First-principles data

Within TPSS, AlBN2 [Pmm2, orthorhombic] is found to have a computed band gap of 2.7 eV. Within GW (G0W0 from PBE), 3C-SiC [F-43m] (+2.4% uniaxial strain along [001]) is found to have a computed band gap of 2.0 eV. As measured, unstrained SiC (3C, F-43m) has a band gap of 2.4 eV (300 K). Within hybrid DFT (HSE06), AuCuO [Cmme, orthorhombic] (remark: doubtful: the step to a band edge, which was taken from another method's bands, may not hold here) is found to have a computed band gap of 1.4 eV. Within hybrid DFT (HSE06), ordered GaSb0.75As0.25 [P3m1, trigonal] is found to have a computed band gap of 0.0 eV. Experimentally, GaSb0.75As0.25 (alloy, F-43m) has a band gap of 0.68 eV (polycrystal, 300 K, optical). Sc2InGaO6 [Cm] was studied in DFT-PBEsol, where its computed band gap equals 2.7 eV. Within DFT-PBE, a 2D sheet of Hf2Pt2Se3S5 (in-plane strain: +0.75%, biaxial) is found to have a computed band gap of 1.0 eV. SnAlGe2 [Pmm2, orthorhombic] was studied in DFT-PBEsol, where its computed band gap equals 0.0 eV. Within DFT-PBE, HfTi2 [C2/m] (+2.4% uniaxial strain along [001], other dimensions held) is found to have a computed band gap of 0.0 eV. A 2D sheet of ordered InSe0.5S0.5 was studied in DFT-PBEsol, where its computed band gap equals 1.7 eV. Within GW (G0W0 from PBE), tetragonal lead titanate [P4mm, tetragonal] (+0.8% axial strain in the [001] direction) is found to have a computed band gap of 3.4 eV. Within LDA+SOC, SnGeSSe3 [P3m1, trigonal] (+2% axial strain in the [1-100] direction) is found to have a computed band gap of 0.0 eV. Within hybrid DFT (HSE06), ordered Mg0.5Cd0.5Se [P3m1, trigonal] is found to have a computed band gap of 2.4 eV. Within DFT-PBE, cubic perovskite BaNbO3 [Pm-3m, cubic] (-1% equibiaxial strain in (001)) is found to have a computed band gap of 0.0 eV. K2NaGaP2 [Ibam] was studied in revPBE, where its computed band gap equals 1.5 eV. InB3Sb4 [Pm, monoclinic] was studied in DFT-PBEsol, where its computed band gap equals 0.0 eV. A 2D sheet of HfZrP2F2 was studied in DFT-PBEsol, where its computed band gap equals 0.8 eV. C54 RuAl2 was studied in r2SCAN0, where its computed band gap equals 1.3 eV. When it is measured, the band gap is 0.3 eV (polycrystal, 95% dense, Arrhenius fit of resistivity above 500 K). Within DFT-PBEsol, rock-salt lithium chloride [Fm-3m, cubic] (+2% equibiaxial strain in (001)) is found to have a computed band gap of 6.1 eV. Experiment gives unstrained LiCl (Fm-3m) a band gap of 9.4 eV. ordered GaTe0.125Se0.875 [P3m1, trigonal] (-2.4% equibiaxial strain in (0001)) was studied in HSE06@PBE, where its computed band gap equals 1.0 eV. Within rev-vdW-DF2, MgCuO2 [P4mm, tetragonal] (at 4 GPa) is found to have a computed band gap of 0.0 eV. YInGa2Al2Sb6 [Cm, monoclinic] was studied in DFT-PBE, where its computed band gap equals 0.3 eV. Pb2TeS [R-3m] (+3% biaxial strain in the (0001) plane) was studied in GW (G0W0 from PBE), where its computed band gap equals 0.7 eV. Within DFT-PBE, CdMnSeTe [R3m, rhombohedral] (moments aligned ferromagnetically) is found to have a computed band gap of 0.4 eV. tetradymite-type Sb2SeTe2 was studied in B3PW91 (remark: doubtful: the step to a band edge, which was taken from another method's bands, may not hold here), where its computed band gap equals 0.0 eV. In the lab, Sb2SeTe2 (R-3m) shows a band gap of 0.34 eV (296 K, optical transmission). YScAlN3 [P3m1, trigonal] was studied in PBE0, where its computed band gap equals 2.1 eV. Within DFT (LDA), AuAlCl4 [C2/m, monoclinic] (at 3 GPa) is found to have a computed band gap of 1.4 eV. Within DFT-PBE, In8SeSTe6 [Cmm2, orthorhombic] (at 1.5 GPa) is found to have a computed band gap of 0.0 eV. Within DFT (r2SCAN), LaHfNO2 [Pmma, orthorhombic] is found to have a computed band gap of 1.7 eV. Experimentally, LaHfNO2 (Pnma) has a band gap of 3.35 eV. Within DFT-PBEsol, Nb3WO8 [Cmmm, orthorhombic] (-0.75% equibiaxial strain in (100)) is found to have a computed band gap of 0.0 eV. A 2D sheet of W3S4Se2 (in-plane strain: +4.5%, biaxial) was studied in GLLB-SC, where its computed band gap equals 1.3 eV. W4S3Se5 [P3m1] (-3% biaxial strain in the (0001) plane) was studied in HSE06@PBE, where its computed band gap equals 1.2 eV. TiSiC2 [P3m1, trigonal] (-2.4% equibiaxial strain in (0001)) was studied in hybrid DFT (HSE06), where its computed band gap equals 1.5 eV.